First-principles data

- AgCu2Sc3Se6 (space group C2/m): r²SCAN κL along the highest-κ direction at 300 K (r2SCAN, BTE) 1.08 W/(m K)
- cubic TaLuRa2O6 (space group No. 225): G0W0@r2SCAN, before the exciton calculated G0W0 band gap without excitonic effects 5.65 eV
- monoclinic Sc5LuTl2Te10 (401) (space group No. 12): r²SCAN (remark: perhaps lowered by a distortion) surface energy 0.4 J m⁻²
- hexagonal ReTiC2 (space group No. 194): GGA-PBEsol K0 339 GPa
- orthorhombic BaS2 (space group No. 64): HSE calculated smallest valence-to-conduction band separation at the same k-point 3.08 eV
- triclinic Li3Se4 (space group No. 2): r2SCAN+rVV10 V/N 22 Å³/atom
- monoclinic Ti4N3 (111) (space group No. 13): r²SCAN work function φ 3.0 eV
- NaCdSb (space group Pbca): r²SCAN ΔEf -0.4 eV per atom
- monoclinic TeSe2 (201) (space group No. 5): r2SCAN+rVV10 surface energy 0.3 J m⁻²
- monoclinic SnHfS3 (100) (space group No. 14): r2SCAN+rVV10 surface energy 0.3 J m⁻²
- monoclinic Ir2La6O (space group No. 14): isotropic Eliashberg theory in r2SCAN isotropic Eliashberg Tc (r2SCAN) 1.0 K
- Rb2W3Mo3Te3Se3 (space group P-6): r²SCAN density ρ 7.14 g/cm³, E_hull (compound itself excluded from the hull) 12 meV atom⁻¹, cohesive energy of the solid 4.67 eV per atom
- tetragonal GaMgLi2 (100) (space group No. 129): r²SCAN work function φ 3.9 eV
- YAgS2 (space group P-3m1): G0W0@r2SCAN (with r2SCAN's spin-orbit coupling added) calculated direct QP gap (G₀W₀+SOC) 2.71 eV, calculated minimum direct gap minus fundamental gap from G0W0 with spin-orbit coupling 0.19 eV
- trigonal VAuCu2Se4 (10-10) (space group No. 144): r²SCAN (remark: may be polar) surface energy 0.5 J m⁻²
- cubic Cu3Ge2Si3P6 (211) (space group No. 217): r²SCAN (remark: perhaps lowered by a distortion) surface energy 1.0 J m⁻²
- Ba4Cu3O7 (space group Cmmm): r2SCAN+U largest atomic magnetic moment 0.55 μ_B, μ0M 0.01 T, magnitude of the spin polarization at the Fermi level 11 %, E(lowest non-FM order) − E(FM) -151 meV per magnetic atom
- monoclinic AlCdSiAs3 (001) (space group No. 4): r²SCAN surface energy 0.6 J m⁻²
- triclinic Bi2BaOF10 (space group No. 2): r2SCAN+rVV10 V/N 14 Å³/atom
- trigonal ScAsS (space group No. 156), spin-orbit: if heavy: r2SCAN with the coupling to phonons linear specific heat coefficient γel (r2SCAN, incl. any SOC correction) 3.34 mJ/(mol K²)
- hexagonal ordered Hf0.5Zr0.5Be2 (11-24) (space group No. 191): GGA-PBEsol work function φ 3.9 eV
- trigonal Bi2PTe3I3 (space group No. 157): rev-vdW-DF2 net spin moment 0.0 μB per atom
- monoclinic ZnCd2HgSb4 (space group No. 4): r2SCANh calculated smallest valence-to-conduction band separation at the same k-point 0.74 eV, density ρ 7.22 g/cm³, E_hull (compound itself excluded from the hull) 37 meV atom⁻¹
- cubic Al16AuCu7 (space group No. 225): r²SCAN K0 109 GPa
- rhombohedral MoO3 (space group No. 148): r²SCAN V/N 14 Å³/atom; vs experimental value: MoO3 (Pnma): volume 12.68 Å³/atom (293 K, diffraction)
- monoclinic Zr2CO (space group No. 15): r²SCAN density ρ 6.92 g/cm³, E_hull (compound itself excluded from the hull) 45 meV atom⁻¹, cohesive energy of the solid 7.40 eV per atom, D(EF) 0.30 per eV per atom
- tetragonal TaSi2 (101) (space group No. 139): r²SCAN surface energy 2.2 J m⁻²
- rhombohedral AuCoO2 (space group No. 166), temperature: 300: HSE c-axis lattice thermal conductivity at 300 K from the Boltzmann transport equation with HSE06 48.21 W/(m K)
- orthorhombic CuCsO (space group No. 62): r2SCAN+U net spin moment 0.0 μB per atom
- monoclinic MnY2O5 (space group No. 12): Slack's formula on r2SCAN's elastic constants phonon thermal conductivity at T = 300 K (Slack model) 5.6 W/(m K)
- hexagonal LaHSe (space group No. 187), carriers: holes, per-atom: 0.1: r²SCAN r2SCAN superconducting transition temperature at a doping of 0.1 holes per atom 10.0 K, superconducting Tc from an anisotropic r2SCAN calculation at a hole concentration of 0.1 per atom 11.8 K, λ (r2SCAN, 0.1 holes/atom) 0.93, r2SCAN ωln for hole doping of 0.1 per atom 15.4 meV
- SrCo2Ga3Al6 (space group P6/mmm): r²SCAN K0 92 GPa